HSE predicts that Ca_Li in LiNbO3-type LiO₃Ta (1 out of 8) (remark: doubtful: the k-mesh, or the interpolation on it, may be too coarse) has a calculated largest gap near EF of 4.613 eV, a total magnetization of the cell of 1 Bohr magnetons and a maximum local spin moment of 0.183 Bohr magnetons. In experiments on undoped LiO3Ta (R3c), the band gap is 4.6 eV.
HSE gives neutral Cuᵢ in Mg₂S₄TeZn₃ in Cm (30-site supercell) a calculated largest gap near EF of 0.438 eV, a total magnetization of the cell of 1 Bohr magnetons and a maximum local spin moment of 0.058 Bohr magnetons.
r2SCAN+D3(BJ) gives B_Al in 2H-AgAlO₂ (1 out of 8) a calculated largest gap near EF of 1.653 eV and a calculated energy gap between occupied and unoccupied states of 1.653 eV. Experimentally, undoped AgAlO2 (β, cristobalite type) has a band gap of 2.83 eV.
HSE gives GaSb a calculated largest gap near EF of 0.753 eV and a calculated energy gap between occupied and unoccupied states of 0.753 eV. When it is measured, the band gap is 0.72 eV (zinc blende, 300 K, optical absorption).
MS2 gives Mg_Na in AgF₄Na in Fmmm (1 out of 4) a calculated largest gap near EF of 3.389 eV and a calculated energy gap between occupied and unoccupied states of 0.000 eV.
DD-RSH-CAM predicts that Pt substituting for Ga in wurtzite GaN in P63mc (1 in 18) has a calculated largest gap near EF of 2.664 eV, a calculated energy gap between occupied and unoccupied states of 2.664 eV, a total magnetization of the cell of 3 Bohr magnetons and a maximum local spin moment of 1.324 Bohr magnetons. In the lab, undoped GaN (hexagonal, P63mc) shows a band gap of 3.4 eV.
HSE predicts that Al8P7As in Pm has a calculated largest gap near EF of 2.136 eV and a calculated energy gap between occupied and unoccupied states of 2.136 eV.
HSE gives Al₂CaO₄ in P2₁/m a calculated largest gap near EF of 6.909 eV and a calculated energy gap between occupied and unoccupied states of 6.909 eV.
HSE gives Ba₃Cu₂Mg₂Sb₄ in P3̄m1 a calculated largest gap near EF of 0.768 eV and a calculated energy gap between occupied and unoccupied states of 0.768 eV.
GGA-PBEsol predicts that neutral V_O (site 1 of 2) in CsLa₂O₄Rb in P6̄m2 (32-site supercell) has a calculated largest gap near EF of 2.411 eV and a calculated energy gap between occupied and unoccupied states of 0.000 eV.
DD-RSH-CAM gives Si_Sn in S₂Sn in Fd3̄m (with 12.5% silicon) a calculated largest gap near EF of 2.364 eV and a calculated energy gap between occupied and unoccupied states of 2.364 eV. Experiment gives undoped S2Sn (P-3m1) a band gap of 2.28 eV (single crystal, XPS and inverse photoemission).
B1WC gives reidite (O₄SiZr) a calculated largest gap near EF of 5.831 eV and a calculated energy gap between occupied and unoccupied states of 5.831 eV. As measured, O4SiZr (amorphous) has a band gap of 6.0 eV.
HSE predicts that Zr substituting for Ca (site 2 of 2) in two-layer pseudowollastonite (CaSiO3) in C2/c (1 in 6) has a calculated largest gap near EF of 5.302 eV, a calculated energy gap between occupied and unoccupied states of 0.982 eV and a total magnetization of the cell of 2 Bohr magnetons.
HSE predicts that neutral Sb_As (site 1 of 2) in Al₇As₄Sb₃ in Imm2 (70-site supercell) has a calculated largest gap near EF of 1.369 eV and a calculated energy gap between occupied and unoccupied states of 1.369 eV. In the lab, Al7As4Sb3 (alloy, F-43m) shows a band gap of 1.64 eV (film, photocurrent spectrum).
LDA gives neutral V_K in AsI₆KNa₂ in R3 (40-site supercell) a calculated largest gap near EF of 2.459 eV and a calculated energy gap between occupied and unoccupied states of 0.000 eV.
PBEsol+U predicts that Fe_Mn in a sheet of Mn₂NiO₈ (1 out of 6) has a calculated largest gap near EF of 0.833 eV and a calculated energy gap between occupied and unoccupied states of 0.000 eV.